Simulation summary

Within PBEsol, orthorhombic NiPtGeSi (Pmn21) is found to have a volume per atom of 14 Å3/atom.
Within PBE, Cd substituting for Ga (3-fold site) in Ga2CS (P3m1) (under +2% of biaxial strain in the (0001) plane (on the ordered crystal's own axes), 1 in 18) is found to have a unit-cell parameter a of 3.607 Å, a cell length c of 6.236 Å, a mean distance between the dopant and its 3 nearest neighbours of 2.289 Å and a lattice volume change on a per-atom basis of 0.788 %.
Within LDA, CsAlS2 (Fd-3m) is found to have a volume per atom of 31 Å3/atom.
Fe(Zn) (site 1 of 5) in trigonal Zn5CdO6 (P3m1) (1 of 15 replaced) was studied in r2SCAN (remark: doubtful: it includes the strain energy of another functional's geometry), where its substitutional energy equals 0.4 eV.
Within PBEsol, the (11-20) face of rhombohedral PtTe (R-3m) (t_film = 6.0 Å) is found to have a WF of 4.6 eV.
Within PBE+D3(BJ), the (001) face of barite-type KO4Cl (t_film = 7.3 Å) (remark: doubtful: it includes the strain energy of another functional's geometry) is found to have a surface energy σ of 0.2 J/m^2.
Zr2CSn MAX phase (P63/mmc) was studied in r2SCAN, where its electronic density of states near the Fermi level (within about 0.4 eV) equals 0.370 states/eV per atom.
Within r2SCAN, a (110)-oriented film of SnAuLu (roughly 7 angstroms thick) is found to have a WF of 4.3 eV.
Within HSEsol, the (111) face of diamond cubic silicon (Fd-3m) (H-passivated thin film, t = 9.4 Å) is found to have a calculated energy gap of 1.7 eV. When bulk Si (diamond cubic, Fd-3m) is measured, the band gap is 1.12 eV (300 K, absorptance spectroscopy with Tauc analysis).
monoclinic ZnMg2O3 (C2/m) was studied in HSE06@PBE, where its calculated energy gap equals 4.5 eV.
Within PBE, Sc2AlIn3N6 (Cm) (remark: doubtful: it includes the strain energy of another functional's geometry) is found to have an E_mix (ref. ScInN2 and AlInN2, both R3m) of 0.961 meV/atom.
Within PBE, the (001) surface of rutile MoO2 (P42/mnm) (8.0 Å film) is found to have an extent of the slab's atomic coordinates along the surface normal of 6.005 Å.
MnP-type platinum silicide was studied in PW91 (remark: doubtful: it includes the strain energy of another functional's geometry), where its ΔEf equals -0.6 eV per atom. Experiment gives it a formation enthalpy of -120 kJ/mol (298.15 K).
Within r2SCAN, Cu(Ni)^0 (site 1 of 3) in tetragonal Al2Cu3Ni3 (P-4m2) (vs. pure elements, 32 atoms/cell) (remark: doubtful: it includes the strain energy of another functional's geometry) is found to have a ΔEf of 0.5 eV.
dhcp palladium was studied in PBEsol, where its unit-cell parameter a equals 2.737 Å, its cell length c equals 9.029 Å, its ρ equals 12.07 g/cm^3, its average distance from each atom to its closest neighbor equals 2.737 Å and its separation of the closest pair of atoms equals 2.737 Å. As measured, Pd (cubic, Fm-3m) has a density of 12.02 g/cm³ (293 K).
Within PBE, Al(Ga)^0 (site 2 of 2) in trigonal AlGa2As3 (P3m1) (vs. pure elements, 24 atoms/cell) is found to have a ΔEf of -0.3 eV.
Within PBE, the (001) face of scheelite-type barium tungstate (I41/a) (t_film = 6.5 Å) is found to have an average distance from each atom to its closest neighbor of 1.955 Å, an extent of the slab's atomic coordinates along the surface normal of 5.008 Å and a separation of the closest pair of atoms of 1.783 Å.
Within PBEsol, Hf(Zr) in hexagonal Os2Zr (P63/mmc) (1 of 12 replaced) is found to have a substitutional energy of 0.0 eV.
Within PBEsol, a neutral Tl-on-Ni antisite in Ni2TlS2 (I4/mmm) (25-atom cell, from the pure elements) is found to have a ΔEf of 2.3 eV.
monoclinic K2Se3 (potassium triselenide) (Cc) was studied in HSE06@PBE, where its calculated widest DOS gap near the Fermi level EF equals 1.502 eV and its calculated energy of the lowest unoccupied state relative to the highest occupied state equals 1.502 eV.
The (11-20) face of trigonal ordered CdSe0.5Te0.5 (P3m1) (t_film = 8.9 Å) was studied in HSE06@PBE, where its valence band maximum below the vacuum level equals 6.0 eV.
Within r2SCAN, the (100) face of orthorhombic Al2GaSb2As (Imm2) (t_film = 10.7 Å) is found to have a conduction band minimum below the vacuum level of 4.2 eV.
Ta(Nb) (next to 2 C and 4 N) in orthorhombic WNb2CN2 (Amm2) (1 of 10 replaced) was studied in r2SCAN+SOC (remark: doubtful: it includes the strain energy of another functional's geometry), where its substitutional energy equals 0.0 eV.
The (10-10) face of layered hexagonal aluminum nitride (t_film = 5.7 Å) was studied in PBE+D3, where its conduction band minimum below the vacuum level equals 3.2 eV. Experimentally, AlN (P63mc) has an electron affinity of 1.9 eV.
The (10-10) face of hexagonal ordered Ge0.75Si0.25 (P63mc) (H-passivated thin film, t = 10.3 Å) was studied in PBEsol, where its calculated lowest direct bandgap equals 0.752 eV.
Within LDA, rhombohedral ordered Sc0.75Al0.25N (R-3m) (remark: doubtful: it includes the strain energy of another functional's geometry) is found to have a ΔEf of -2.3 eV per atom.
Va(Ru)^0 (next to 1 Ge, 6 Ru and 6 Si) in rhombohedral ordered RuGe0.25Si0.75 (R3) (32 atoms per supercell) was studied in PBE, where its average outward displacement of the defect's nearest neighbors equals -0.060 Å and its maximum atomic displacement in the host lattice equals 0.203 Å.
The (101) surface of C16 Zr2Ni (I4/mcm) (10.2 Å film) was studied in r2SCAN, where its electronic density of states near the Fermi level (within about 0.2 eV) equals 1.077 states/eV per atom.
The (110) face of orthorhombic CoFe2 (Cmme) (t_film = 3.5 Å) was studied in PBE, where its surface energy σ equals 2.5 J/m^2.
Within HSE06, triclinic GeSi5 (P-1) is found to have a calculated widest DOS gap near the Fermi level EF of 1.172 eV and a calculated energy of the lowest unoccupied state relative to the highest occupied state of 1.172 eV.
Within LDA+SOC, a freestanding sheet of monoclinic ReMoS2Se2 (Cm) (1L) (remark: doubtful) is found to have a WF of 4.4 eV.
The (111) face of cuprite (copper(I) oxide) (t_film = 7.5 Å) was studied in HSE03, where its conduction band minimum below the vacuum level equals 4.0 eV. Measurements on Cu2O (cuprite, Pn-3m) find an electron affinity of 3.3 eV (approximate).